DFT results

When a freestanding sheet of ordered Mg0.5Cd0.5Cl2 is calculated with HSE06@PBE, the electron affinity is 3.15 eV. When a (11-20) surface slab of zinc selenide (ZnSe) (about 8 Å thick, with S for the outermost Se) is calculated with DFT (LDA), the electron affinity is 4.03 eV. When a sheet of ε-InSe (space group P-6m2) (1 layer) is calculated with DFT (LDA), the electron affinity is 4.46 eV. Measurements on InSe (layered, R3m) find an electron affinity of 4.45 eV (few layers). When a (001)-oriented surface of periclase (magnesium oxide) (17.0 Å film) is calculated with PBE+D3(BJ), the electron affinity is 1.59 eV. Experimentally, MgO (Fm-3m) has an electron affinity of 1 eV.